[HSE06+D3(BJ)] trigonal CdAs2O6 (space group P-31m, no. 162): calculated direct band gap = 4.383 eV
[LDA] tetragonal YLaMgO4 (space group I4mm, no. 107): calculated direct band gap = 2.764 eV
[PBE+D3] monoclinic Sn2Ge3SiN8 (space group C2, no. 5), +3.6% (001) biaxial strain: calculated direct band gap = 0.797 eV
[HSE06@PBE] wurtzite AlN (space group P63mc, no. 186): calculated direct band gap = 5.726 eV; vs measured: band gap = 6.28 eV (hexagonal, 0 K)
[HSE06@PBE] monoclinic Al2Ga2SiO8 (space group Cm, no. 8), +1.5% (001) biaxial strain: calculated direct band gap = 5.120 eV
[r²SCAN+rVV10] MoO3 (space group Cmcm): calculated direct band gap = 1.216 eV; vs measured: MoO3 (orthorhombic alpha-MoO3, Pnma): smallest direct gap = 3.2 eV (nanostructure, diffuse reflectance spectroscopy)
[HSE06@PBE] trigonal Al2GaPAs2 (space group P3m1, no. 156), under uniaxial strain of -0.5% in the [0001] direction: calculated direct band gap = 2.216 eV
[HSE06@PBE] trigonal SnHfS2Se2 (space group P3m1, no. 156): calculated direct band gap = 2.120 eV